Calculated properties

According to HSE06, Sr4Mg2B3C9O15N9 (R3) has a volume of 10.8 Å³ per atom.

According to r2SCAN, HfTiMoO7 (Cmcm) has a density of 5.67 g/cm³, an energy above competing phases of 73 meV/atom and a cohesive energy of 6.55 eV/atom.

According to r2SCAN+rVV10, BaLaThCu3Bi4 (Cc) has a magnetic moment of 0.00 μB per atom.

According to r2SCAN, the (02-21) surface of CuFe4AlS8 (R3m) has a surface energy of 0.55 J/m².

At the r2SCAN+U level, NbV3O4(PO4)4 (Pm) shows a computed least direct gap of 2.13 eV.

According to AMSET without the carriers' screening of phonons (r2SCAN's bands fitted to HSE06's, with spin-orbit coupling), AuIn5Te8 (P-42m) (temperature: 600, bands: hse06, carriers: holes, doping: 19) has a Seebeck coefficient with 10¹⁹ holes per cm³ at 600 K by AMSET of 340 μV/K, a peak power factor with holes at 600 K by AMSET of 10.0 μW/(cm K²), a peak power factor with holes at 600 K by AMSET along the best axis of 16.4 μW/(cm K²), a ratio of the best axis's peak power factor with holes at 600 K by AMSET to the worst axis's at that doping of 650.0 and a peak figure of merit with holes at 600 K for an assumed lattice of 0.34.

According to r2SCAN, Lu5Co3 (P4/ncc) has a largest atomic moment of 1.01 μB, a magnetisation of 0.00 T, a size of the spin polarisation at Fermi level of 0.00 % and a lead of parallel spins over the best other order of -22 meV per magnetic atom.

At the HSE06 level, CeHf3Zr4O16 (I-4m2) shows a computed band gap of 3.81 eV.

According to r2SCAN+rVV10, La3Al (Pm-3m) has an energy above competing phases of 38 meV/atom and a states at Fermi level of 1.41 per eV per atom.

At the G₀W₀@r2SCAN, with spin-orbit coupling where it matters, averaged at 300 K, over all directions level, andalusite-type Al2GeO5 shows a mean hole mass by G0W0 of 2.99 mₑ.

At the r2SCAN+rVV10 level, CsRbMgCd2Te4 (Ima2) shows a density of 4.91 g/cm³, an energy above competing phases of 3 meV/atom and a cohesive energy of 2.75 eV/atom.

According to r2SCAN+rVV10, chalcopyrite copper gallium disulfide has a magnetic moment of 0.00 μB per atom.

At the r2SCAN level, Cs2CrTe2 (Ibam) shows a formation energy of -0.93 eV per atom.

At the HSE06 level, bismuth trioxide (Cmc21) shows a volume of 20.0 Å³ per atom. When Bi2O3 (P-421c) is measured, the volume is 16.91 Å³/atom (diffraction).

According to r2SCAN+rVV10, Tl4RaSe7 (Pmn21) has a volume of 30.7 Å³ per atom.

At the PBEsol level, Na2TlW2Mo2O12 (P42/nnm) shows a volume of 12.2 Å³ per atom.